Computed values

We ran PET-OMat-S (machine-learned potential) on Ga5AgSc3 [P-62m, no. 189] and found that its volume per atom is 18.3 Å³/atom. We ran DFT-PBEsol on AlMg2 [P63/mmc, no. 194] and found that its volume per atom is 20.2 Å³/atom. We ran MACE-MPA-0 (machine-learned potential) on CaF2-type FeSi2 and found that its volume per atom is 13.1 Å³/atom. As measured, FeSi2 (P4/mmm) has a volume of 12.47 Å³/atom (diffraction). When SnKS3 [P-1, no. 2] is calculated with DFT-r2SCAN, the volume per atom is 28.0 Å³/atom. We ran DFT-r2SCAN on Ga6LaSi [P4/mmm, no. 123] and found that its volume per atom is 19.7 Å³/atom. We ran DFT (LDA) on Hg6SeSTe4 [C2, no. 5] (remark: doubtful: it relaxed to a cell whose proportions differ from the given one's by over 8%) and found that its volume per atom is 26.2 Å³/atom. When ZnSbP [I212121, no. 24] is calculated with AM05, the volume per atom is 21.8 Å³/atom. When GeSSe [P-3m1] is calculated with optB88-vdW, the volume per atom is 22.1 Å³/atom. We ran DFT-PBEsol on In2Ga2AlP5 [I-4m2] and found that its volume per atom is 22.2 Å³/atom. We ran DFT-r2SCAN on ZnBe3SeTe3 [Pm, no. 6] and found that its volume per atom is 22.7 Å³/atom. We ran AM05 on B2 AlCo (+3% biaxial strain in the (111) plane) and found that its volume per atom is 11.8 Å³/atom. We ran MACE-MPA-0 (machine-learned potential) on Hf2MoPt [Fm-3m] and found that its volume per atom is 17.8 Å³/atom. We ran r²SCAN+rVV10 on HfLi2Cl6 [R-3, no. 148] and found that its volume per atom is 22.1 Å³/atom. When Ca4Ga2Al [R-3m] is calculated with DFT (LDA), the volume per atom is 25.8 Å³/atom. We ran r²SCAN+D3(BJ)-ATM+SOC on InZnTi4O2 [P-6m2, no. 187] (+1.2% biaxial strain in the (10-10) plane) and found that its volume per atom is 13.6 Å³/atom. We ran DFT-PBEsol on Al [R-3m, no. 166] and found that its volume per atom is 23.2 Å³/atom. Experimentally, Al (Fm-3m) has a volume of 16.60 Å³/atom (diffraction). When Ta2Ca2O7 [Fd-3m, no. 227] (-1.5% uniaxial strain along [111]) is calculated with DFT-r2SCAN, the volume per atom is 12.8 Å³/atom. Experiment gives unstrained Ta2Ca2O7 (Fd-3m) a volume of 12.67 Å³/atom (diffraction). When Cs3Rb5S4 [Pm] is calculated with PET-OMAD-S (machine-learned potential), the volume per atom is 36.1 Å³/atom. When GaAl8 [I4/mmm, no. 139] is calculated with PET-MAD-S 1.6 (machine-learned potential), the volume per atom is 16.0 Å³/atom. We ran DFT-r2SCAN on WNb2CN2 [Amm2, no. 38] and found that its volume per atom is 10.8 Å³/atom. When Cd2GeTe4 [I-4, no. 82] is calculated with WC, the volume per atom is 32.2 Å³/atom. When TaNi [P4/nmm] is calculated with DFT-PBEsol, the volume per atom is 14.1 Å³/atom. We ran DFT-r2SCAN on Pb4SnSTe4 [R-3m] (+2% biaxial strain in the (10-10) plane) and found that its volume per atom is 33.3 Å³/atom. We ran DFT-HSE06 on ScNbO4 [P21/c] and found that its volume per atom is 11.8 Å³/atom. We ran HISS on AlIn6AsSb6 [Imm2, no. 44] and found that its volume per atom is 32.5 Å³/atom. When La2ScSbTe6 [Cm] is calculated with rVV10, the volume per atom is 36.5 Å³/atom. When B1 ScN (+1.5% uniaxial strain along [111]) is calculated with DFT (LDA), the volume per atom is 11.0 Å³/atom. In the lab, unstrained ScN (Fm-3m) shows a volume of 10.94 Å³/atom (diffraction). We ran DFT-HSE06 on LaCaBa10 [I4/mmm, no. 139] (remark: doubtful: it relaxed to a cell whose proportions differ from the given one's by over 8%) and found that its volume per atom is 62.5 Å³/atom. When MgZnSe2 [R-3m] is calculated with DFT-r2SCAN, the volume per atom is 19.6 Å³/atom. We ran DFT (LDA) on CaZrSiGeO7 [P1] and found that its volume per atom is 12.6 Å³/atom. When HfSTe [P3m1, no. 156] is calculated with r²SCAN+D3(BJ), the volume per atom is 26.7 Å³/atom. We ran TM on Ga3AlAsSb2P [Pm] (remark: doubtful: the cell isn't fully relaxed) and found that its volume per atom is 24.6 Å³/atom.